{"formula": "ZrTiSi2", "sg": "Pmn21", "case": "(100) surface, 7.5 Å film", "xc": "PET-OMat-S (machine-learned potential)", "surface energy [J/m²]": 1.81}
{"formula": "BiSb3Se3Te3", "sg": "#8", "case": "neutral V(Se) defect (site 3 of 3), 30-atom cell, from the pure elements", "xc": "PBE+D3(BJ)", "formation energy [eV]": 1.92}
{"formula": "LiInO2 (lithium indium oxide)", "sg": "#141", "case": "(001) surface plane, 9.5 Å film", "xc": "MACE-MPA-0 (machine-learned potential)", "surface energy [J/m²]": 0.76}
{"formula": "Co (cobalt)", "case": "thin (0001)-oriented layer, about 10 Å thick", "xc": "DFT (PBEsol)", "magnetic moment [μB per atom]": 1.61}
{"formula": "K2ClBr", "sg": "#166", "case": "(11-20) surface plane, 8.8 Å film", "xc": "DFT-LDA", "calculated band gap [eV]": 4.07}
{"formula": "TaW2", "sg": "#69", "case": "(001) surface plane, 20.3 Å film", "xc": "r2SCAN meta-GGA", "remark": "doubtful: it includes the strain energy of another functional's geometry", "surface energy [J/m²]": 3.47}
{"formula": "WGeSi", "sg": "#8", "case": "As(Si) defect (next to 5 Ge and 5 W), 1 in 12", "xc": "PET-OMat-S (machine-learned potential)", "substitution energy [eV]": 0.88}
{"formula": "LaAgO2", "sg": "#166", "case": "(11-20) surface plane, 7.6 Å film", "xc": "HSE06@PBE", "electron affinity [eV]": 1.44}
{"formula": "PdNi5", "sg": "#10", "case": "(001) surface plane, 12.2 Å film", "xc": "DFT (PBEsol)", "density of states within about 0.2 eV of the Fermi level [states/eV per atom]": 1.775, "spin polarisation near the Fermi level [%]": -80.42, "largest spin moment on one atom [μB]": 0.751}
{"formula": "CoCuSi2", "sg": "#26", "case": "(010) surface plane, 5.8 Å film", "xc": "DFT-LDA", "work function [eV]": 4.13}
{"formula": "fluorite-type cobalt disilicide", "sg": "#225", "xc": "GFN1-xTB (tight binding)", "bulk modulus [GPa]": 173, "measured": "CoSi2 (Fm-3m): bulk modulus = 158 GPa (298 K, 660 Å film on Si(100), from fitted C11 and C12, Brillouin scattering)"}
{"formula": "TiRuTe", "sg": "#216", "xc": "WC", "calculated smallest direct gap [eV]": 1.173}
{"formula": "ZrBe5", "sg": "#155", "xc": "DFT (PBE)", "density of states within about 0.4 eV of the Fermi level [states/eV per atom]": 0.315, "Drude plasma energy (mean over directions) [eV]": 3.634, "Drude plasma energy (in the basal plane) [eV]": 3.700, "Drude plasma energy (along c) [eV]": 3.496, "resistivity times mean free path, ρλ (mean over directions) [10⁻¹⁶ Ω m²]": 17.83, "resistivity times mean free path, ρλ (in the basal plane) [10⁻¹⁶ Ω m²]": 16.30}
{"formula": "In6PAs4Sb", "sg": "#6", "case": "neutral In(As) defect (site 1 of 4), 24-atom cell, from the pure elements", "xc": "DFT (PBE)", "remark": "doubtful", "formation energy [eV]": 1.72}
{"formula": "PtPdSi", "sg": "#119", "case": "(100) surface plane, 12.1 Å film", "xc": "r2SCAN meta-GGA", "mean distance to the nearest neighbour [Å]": 2.422, "distance between the film's outermost nuclei [Å]": 10.09, "shortest distance between two atoms [Å]": 2.394}
{"formula": "HfSn2Se6", "sg": "#12", "case": "freestanding sheet, 1 layer", "xc": "PBE+D3(BJ)", "cleavage energy [J/m²]": 0.37}
{"formula": "TiSnO4", "sg": "#119", "case": "(100) surface plane, 7.6 Å film", "xc": "DFT-LDA", "electron affinity [eV]": 4.60}
{"formula": "Al4P3As", "sg": "#8", "case": "(010) surface plane, 5.9 Å film", "xc": "DFT (PBEsol)", "surface energy [J/m²]": 0.99}
{"formula": "Pt3Au2Cu", "case": "(100) film, about 9 Å thick (on the ordered crystal's own axes), with In for the outermost Au", "xc": "DFT (PBE)", "work function [eV]": 4.54}
{"formula": "ScGaAlInO6", "sg": "#146", "xc": "DFT-LDA", "formation energy [eV per atom]": -2.80}
{"formula": "Sr2TiNbO6", "sg": "#87", "case": "Ba(Sr) defect, 1 in 6", "xc": "r2SCAN meta-GGA", "remark": "doubtful: two programs disagree under PBEsol", "substitution energy [eV]": 0.11}
{"formula": "rock-salt lead(II) selenide", "sg": "#225", "case": "(001) surface plane, 15.3 Å film", "xc": "DFT (PBE)", "ionization energy [eV]": 4.54}
{"formula": "CdHgS2", "sg": "#160", "case": "(11-20) surface plane, 8.4 Å film", "xc": "Stillinger-Weber (force field)", "surface energy [J/m²]": 0.79}
{"formula": "NiCu", "sg": "#12", "case": "(110) surface plane, 9.5 Å film", "xc": "DFT (PBEsol)", "density of states within about 0.2 eV of the Fermi level [states/eV per atom]": 1.200, "spin polarisation near the Fermi level [%]": -62.19, "largest spin moment on one atom [μB]": 0.525}
{"formula": "δ-titanium dihydride", "sg": "#225", "case": "Hf(Ti) defect, 1 in 16", "xc": "revTPSS", "remark": "doubtful: it includes the strain energy of another functional's geometry", "substitution energy [eV]": 0.05}
{"formula": "WMoS2Se2", "sg": "#8", "case": "freestanding sheet, 2 layers", "xc": "HSE06@PBE", "calculated band gap [eV]": 1.65, "measured": "WMoS2Se2 (alloy, P63/mmc): optical gap = 1.74 eV (nanostructure, UV-Vis absorbance)"}
{"formula": "Nb2V2CN3", "sg": "#8", "case": "(010) surface plane, 4.6 Å film", "xc": "DFT (PBE)", "surface energy [J/m²]": 2.38}
{"formula": "CaMg5W2O12", "sg": "P-1", "xc": "HSE06@PBE", "calculated band gap [eV]": 4.55}
{"formula": "Pb2SSe", "sg": "#6", "case": "As(Se) defect, 12.5% As", "xc": "SCAN", "calculated widest gap near the Fermi level [eV]": 0.426, "calculated gap between filled and empty levels [eV]": 0.000, "measured": "undoped PbS0.5Se0.5 (alloy, Fm-3m): band gap = 0.33 eV (300 K)"}
{"formula": "Bi2Sb2Se3Te3", "sg": "#12", "case": "freestanding sheet, 2 layers", "xc": "HSE06 hybrid DFT", "calculated smallest direct gap [eV]": 0.673}
{"formula": "ScVNO", "sg": "#160", "xc": "PET-OMAD-S (machine-learned potential)", "shear modulus (Hill average) [GPa]": 125.9, "Young's modulus (Hill average) [GPa]": 315.0, "elastic constant C11 [GPa]": 374.4, "elastic constant C12 [GPa]": 129.3, "elastic constant C13 [GPa]": 134.6, "elastic constant C33 [GPa]": 351.2}
{"formula": "AgReO4", "sg": "I41/a", "case": "(001) surface, 14.5 Å film", "xc": "HSEsol", "calculated smallest direct gap [eV]": 3.941}